DFT results

We ran evGW0 from r2SCAN on Mg2Ge3O8 (No. 212) and found that its E_g^dir (evGW₀) is 6.73 eV.
We ran evGW0 from r2SCAN on wurtzite BP (No. 186) and found that its E_g^dir (evGW₀) is 3.89 eV. In experiments on BP (F-43m), the smallest direct gap is 4.25 eV (film, photo- and electroreflectance).
When CdSiP2 (No. 122) is calculated with evGW0 from r2SCAN, the E_g^dir (evGW₀) is 2.19 eV. In experiments on it, the smallest direct gap is 2.71 eV (chalcopyrite, 90 K, thermoreflectance).
When ZnInAlS4 (No. 82) is calculated with evGW0 from r2SCAN, the E_g^dir (evGW₀) is 4.05 eV.
When AgHg2GaTe4 (No. 121) is calculated with evGW0 from r2SCAN, the E_g^dir (evGW₀) is 0.48 eV.
We ran evGW0 from r2SCAN on AlGeTe (No. 166) and found that its E_g^dir (evGW₀) is 1.46 eV.